Computed values

- Co₃Si, (100)-oriented slab, about 8 Å thick, with nickel in place of the outermost cobalt: HSE12s computed band-gap energy 0.0 eV
- In₇GaSe₈ (No. 8): DFT (LDA) computed band-gap energy 0.2 eV
- La2Cu2Ga (P4/mbm), (101) surface, 7.0 Å film: DFT (r2SCAN) computed band-gap energy 0.0 eV
- CoPt₂Pd (No. 123), (110) face, film 7.6 angstroms in thickness: hybrid DFT (HSE06) computed band-gap energy 0.0 eV
- Y₆P₅As (No. 12): DFT (LDA) computed band-gap energy 0.0 eV
- VNiSi (No. 62), (010) face, film 3.5 angstroms in thickness: hybrid DFT (HSE06) computed band-gap energy 0.0 eV
- Cu2HgSiS2Se2 (Fmm2): hybrid DFT (HSE06) computed band-gap energy 1.3 eV
- Y2CI2 (P-3m1): r²SCAN+rVV10 computed band-gap energy 0.8 eV
- Cs₂SnCl₂I₂ (No. 139): hybrid DFT (HSE06) computed band-gap energy 2.3 eV [expt.: optical gap = 2.62 eV]
- RhNiSi₄ (No. 166), (112̄0) face, film 7.8 angstroms in thickness: hybrid DFT (HSE06) computed band-gap energy 0.0 eV
- RhAsP (No. 14), (110) face, film 8.0 angstroms in thickness: DFT (r2SCAN) computed band-gap energy 0.0 eV
- MgZn₃S₂TeSe (No. 6): RS-DDH computed band-gap energy 2.3 eV
- Rb₂NaIrBr₆ (No. 12): r²SCANh computed band-gap energy 2.9 eV
- B-Ta2O5 (C2/c), (001) surface, 10.7 Å film: DFT (PBEsol) computed band-gap energy 2.6 eV [expt.: bulk Ta2O5 (phase not stated): band gap = 4.2 eV (300 K)]
- NiCu2Al2 (Cm), (010) surface, 7.1 Å film: hybrid DFT (HSE06) computed band-gap energy 0.0 eV
- RuNi₂Ga₃ (No. 123), (101) face, film 8.4 angstroms in thickness: HISS+SOC computed band-gap energy 0.0 eV